Computed values

Calculations on ordered In0.75Ga0.25P0.5Sb0.5 [Amm2] with HSE yield a formation energy per atom of -0.22 eV/atom.

Calculations on a Pb-for-Sn substitution (Pb_Sn) (site 2 of 2) in Ba4Sn3O10 [I4/mmm] (site fraction 1/6) with r²SCAN yield a ΔE_sub of 2.89 eV.

With GGA-PBEsol, we obtain for Ca3Ni7Si2 [R-3m] a B_0 of 112 GPa.

With r²SCAN, we obtain for ScFe2SiC [Cmcm] a N(E) within ~0.4 eV of E_F of 0.772 states/eV per atom, a Hill-averaged shear modulus G_H of 92.88 GPa, an aggregate Young's modulus Y (VRH) of 241.6 GPa, a ν_VRH of 0.301, a polycrystalline longitudinal sound velocity of 7.724 km s⁻¹ and a polycrystalline transverse sound velocity of 4.124 km s⁻¹.

Calculations on YTaAl [P4/nmm] with HSE (remark: doubtful: it includes the strain energy of another functional's geometry) yield a formation energy per atom of -0.28 eV/atom.

Calculations on Ta2IrAl3 [P6_3/mmc] with r²SCAN yield a cell volume per atom of 15.3 Å³ per atom.

Calculations on Ru3Pd4 [C2/m] with GGA-PBEsol yield a formation energy per atom of 0.13 eV/atom.

With HSE, we obtain for a (11-20)-oriented surface of CsInVCl6 [P312] (6.5 Å thick) (remark: not the ground state) a calculated E_gap of 2.51 eV.

With HISS, we obtain for a (001)-oriented surface of V4Rh4Co [I4/mmm] (7.3 Å thick) (remark: doubtful: it includes the strain energy of another functional's geometry) a surface energy σ of 2.96 J m⁻².

Calculations on Sr2AgBi [Fm-3m] with r2SCAN+D4 (remark: doubtful: the gap is so narrow that the bands may be crossed or inverted) yield a calculated smallest direct gap of 0.208 eV.

With r²SCAN, we obtain for Ca4Bi2AsPO12 [Cm] a ρ_calc of 5.024 g/cm3, a mean nearest-neighbor separation of 1.928 Å, a unit cell dimension a of 11.86 Å, a b lattice parameter of 8.839 Å, a length of lattice vector c of 5.523 Å and a β (conventional cell) of 90.36 degrees.

With r²SCAN, we obtain for a (100)-oriented surface of Y3Fe2B2N3 [I4/mmm] (5.1 Å thick) a N(E) within ~0.2 eV of E_F of 0.381 states/eV per atom, a spin polarization ratio near the Fermi energy of -31.30 % and a highest spin moment of any atom of 2.617 μB.

Calculations on a neutral N vacancy (site 8 of 8) in In2GaAl5N8 [Cm] (32-atom cell) with r²SCAN (remark: doubtful: the moment doesn't fit the electron count, so bands are partly filled on this k-mesh) yield a total magnetization of the cell of 0.555 μB and a highest spin moment of any atom of 0.051 μB.

With GGA-PBEsol, we obtain for a neutral Sn vacancy (site 1 of 3) in BaSn5Te6 [C2/m] (36-atom cell, from the pure elements) (remark: doubtful) an E_f of 1.11 eV.

With HSE, we obtain for a Sb-for-Te substitution (Sb_Te) (6-fold site) in BaZnTe2O7 [Ama2] (site fraction 1/8) (remark: doubtful: the moment doesn't fit the electron count, so bands are partly filled on this k-mesh) a calculated largest eigenvalue gap in the neighborhood of the Fermi level of 3.361 eV, a calculated energy gap between occupied and unoccupied states of 0.000 eV, a total magnetization of the cell of 0.500 μB and a highest spin moment of any atom of 0.075 μB.

With GGA-PBEsol, we obtain for ZrFe2Sn [Fm-3m] an index of refraction at 589 nm of 3.660, an index of refraction at 193 nm of 1.650 and an imaginary part of the refractive index at 193 nm of 2.138.

With r²SCAN, we obtain for CuNi3O4 [Fmmm] a cell volume per atom of 9.9 Å³ per atom.

Calculations on a Sb-for-Zr substitution (Sb_Zr) in a sheet of ZrNbSe4 (site fraction 1/6) with HSE yield a ΔE_sub of 3.57 eV.

With SG4, we obtain for a neutral Sb self-interstitial (Sb_i) in In3Ga3P4Sb2 [P1] (relative to the pure elements, supercell of 36 atoms) (remark: doubtful: it includes the strain energy of another functional's geometry) an E_f of 1.21 eV.

Calculations on a neutral Ca vacancy (V_Ca) (next to 12 Ag, 3 Ca and 1 Ga) in Ca3Ag8Ga [Cm] (36-atom supercell) with r²SCAN yield an average displacement of first-nearest-neighbor atoms away from the defect site of -0.122 Å and a largest displacement magnitude among host-lattice atoms of 1.286 Å.

Calculations on Nb2PtAl3 [R-3m] with PBEsol+DMFT yield a largest screened d-shell local moment in the paramagnetic phase of 0.088 μB, a largest instantaneous d-shell moment m_inst of 1.745 μB and a QP mass enhancement of 1.090.

Calculations on a neutral Te-on-Se antisite defect (Te_Se) (site 3 of 3) in ordered Mg0.4Zn0.6Se0.6Te0.4 [Cm] (30-atom supercell) with GW (G0W0 from r2SCAN) yield a calculated largest eigenvalue gap in the neighborhood of the Fermi level of 2.734 eV and a calculated energy gap between occupied and unoccupied states of 2.734 eV.

Calculations on ordered TaW0.8Mo0.2 [P4/mmm] with r²SCAN yield a N(E) within ~0.2 eV of E_F of 0.696 states/eV per atom.

Calculations on SrRu2O6 [P-31m] with PBE0 yield a calculated largest eigenvalue gap in the neighborhood of the Fermi level of 0.666 eV and a calculated energy gap between occupied and unoccupied states of 0.666 eV. Measurements on SrRu2O6 (P-31m) find a band gap of 0.4 eV (single crystal, 10 K, Ru L3 RIXS).

Calculations on a (110)-oriented surface of MgZr2Ti [P4/mmm] (8.5 Å thick) with SOGGA (remark: doubtful: it includes the strain energy of another functional's geometry) yield a surface energy σ of 1.71 J m⁻².

Calculations on a Pb-for-Pd substitution (Pb_Pd) in L12 FePd3 (site fraction 1/24) with GGA-PBEsol yield a unit cell dimension a of 3.850 Å, a mean distance between the dopant and its 12 nearest neighbours of 2.790 Å and a relative change in volume per atom of 1.874 %.

Calculations on Mg2La4HgSn [Pmmm] with r²SCAN yield a unit cell dimension a of 4.277 Å, a b lattice parameter of 7.440 Å, a length of lattice vector c of 7.739 Å, a ρ_calc of 6.228 g/cm3, a mean nearest-neighbor separation of 3.405 Å and a mean interatomic distance between magnesium and its 14 nearest neighbouring atoms of 3.683 Å.

Calculations on Be2Cu4Sn2PS7 [Ima2] (middle pair) with r²SCAN yield a d_min(P–P) of 3.685 Å.

With HSE, we obtain for Ca5Au2 [C2/c] a N(E) within ~0.4 eV of E_F of 0.648 states/eV per atom.

With vdW-DF-C09, we obtain for a Hf-for-vanadium substitution (Hf_V) in NbVO5 [Pnma] (site fraction 1/4) (remark: doubtful: it includes the strain energy of another functional's geometry) a ΔE_sub of 0.36 eV.

With r2SCAN+D3(BJ)-ATM, we obtain for a neutral I vacancy in Cs2TeI4 [I4/mmm] (28-atom cell, from the pure elements) (remark: doubtful: it includes the strain energy of another functional's geometry) an E_f of 1.89 eV.

With r²SCAN, we obtain for a neutral Zn-on-Cd antisite defect (Zn_Cd) (site 1 of 2) in MgCd2Zn3S6 [Cm] (36-atom supercell) an average displacement of first-nearest-neighbor atoms away from the defect site of -0.161 Å and a largest displacement magnitude among host-lattice atoms of 0.167 Å.